DFT-LDA run on trigonal MoWSSe3 in P3m1, V_W[0] center, 24-atom supercell (remark: doubtful) finished: net spin moment of the cell = 0.017 μB
r2SCAN meta-GGA run on trigonal Ca2Mg4AsBi3 in P3m1, V_Mg[0] center (site 1 of 4), 30-atom supercell finished: mean outward shift of the defect site's first shell of neighbours = -0.110 Å, largest shift of a host atom = 0.200 Å
r2SCAN meta-GGA run on trigonal SrPbHf2Si6O18 in P312 finished: density = 4.827 g/cm³, mean distance to the nearest neighbour = 1.725 Å, lattice constant a = 6.625 Å, lattice constant c = 10.03 Å, mean distance from Pb to its 6 nearest neighbours = 2.659 Å, mean distance from Sr to its 6 nearest neighbours = 2.646 Å
PBE+D3(BJ) run on trigonal Al3NP2 in P3m1, (11-20)-oriented surface, 3.6 Å thin film (remark: doubtful: it includes the strain energy of another functional's geometry) finished: surface energy = 0.68 J/m²
DFT (PBE) run on orthorhombic Co3NiCu in Imm2, (010)-oriented surface, 7.1 Å thin film finished: net magnetic moment = 1.17 μB per atom
DFT (PBE) run on cadmium fluoride, thin (111)-oriented layer, approximately 10 Å thick, with Cl on the outermost F sites finished: mean distance to the nearest neighbour = 2.431 Å, height between the outermost atoms = 9.206 Å, distance from a replaced site to the nearest atom of the rest of the film = 2.645 Å
HSE06@PBE run on trigonal Zn2STe in P3m1, (11-20)-oriented surface, 8.1 Å thin film finished: calculated smallest direct gap = 2.855 eV
optB88-vdW run on monoclinic platinum diarsenide in C2/m, (001)-oriented surface, 22.1 Å thin film finished: work function = 4.69 eV
DFT (PBE) run on monoclinic In2ScGaAl2N6 in Cm finished: volume = 13.2 Å³ per atom
r2SCAN meta-GGA run on alpha-dicobalt silicide, Fe_Co center (site 1 of 2), 1/16 substitution finished: substitution energy = 0.39 eV
PBE+D3(BJ) run on monoclinic SnHgSe2 in Cm, nanosheet, thickness of 4 layers finished: calculated band gap = 0.52 eV
rigid-ion Morse (force field) run on orthorhombic Sn2SiGeO8 in Immm finished: volume = 10.4 Å³ per atom
r2SCAN+D4 run on orthorhombic InGaSe2 in Pmn21 finished: calculated band gap = 0.89 eV
DFT (PBE) run on TiPtSe2Te2, nanosheet finished: density of states within about 0.4 eV of the Fermi level = 0.397 states/eV per atom
DFT (PBEsol) run on anatase titanium dioxide in I41/amd, ε_biaxial = +0.75%, strain plane (001) finished: calculated widest gap near the Fermi level = 2.038 eV, calculated gap between filled and empty levels = 2.038 eV [lab value: unstrained TiO2 (anatase, I41/amd): band gap = 3.2 eV (bulk)]
PW91 run on rhombohedral In2PAs in R3m, (11-20)-oriented surface, 4.3 Å thin film finished: ionization potential = 5.30 eV
DFT (PBE) run on tetragonal ferrous chloride in P42/mnm (remark: not the ground state) finished: net magnetic moment = 1.33 μB per atom [lab value: FeCl2 (R-3m): saturation moment per atom = 1.467 μB (single crystal, in a saturating field, 4.2 K, saturation magnetisation above the metamagnetic transition)]
HSE06@PBE run on 3C-silicon carbide, Si_C[0] center, 54-atom supercell finished: calculated widest gap near the Fermi level = 1.438 eV, calculated gap between filled and empty levels = 1.438 eV [lab value: undoped SiC (cubic, F-43m): band gap = 2.39 eV (300 K)]
DFT (PBE) run on orthorhombic HfZrN in Pmn21, (100)-oriented surface, 8.1 Å thin film finished: density of states within about 0.2 eV of the Fermi level = 0.757 states/eV per atom
LDA (VWN) run on monoclinic PbGe3STe3 in Pm finished: hole mass (harmonic mean over directions) = 0.847 m_e
DFT (PBE) run on trigonal V2Mn in P-3m1 finished: volume = 12.4 Å³ per atom
PET-OMAD-S (machine-learned potential) run on CsLiS in P63/mmc finished: volume = 26.3 Å³ per atom
DFT (PBE) run on BaSrMn2O6 in P-6m2 (remark: not the ground state) finished: largest spin moment on one atom = 2.805 μB
DFT (PBE) run on cryolite-type Na3ScCl6, (010)-oriented surface, 14.4 Å thin film finished: mean distance to the nearest neighbour = 2.558 Å, distance between the film's outermost nuclei = 13.48 Å, shortest distance between two atoms = 2.375 Å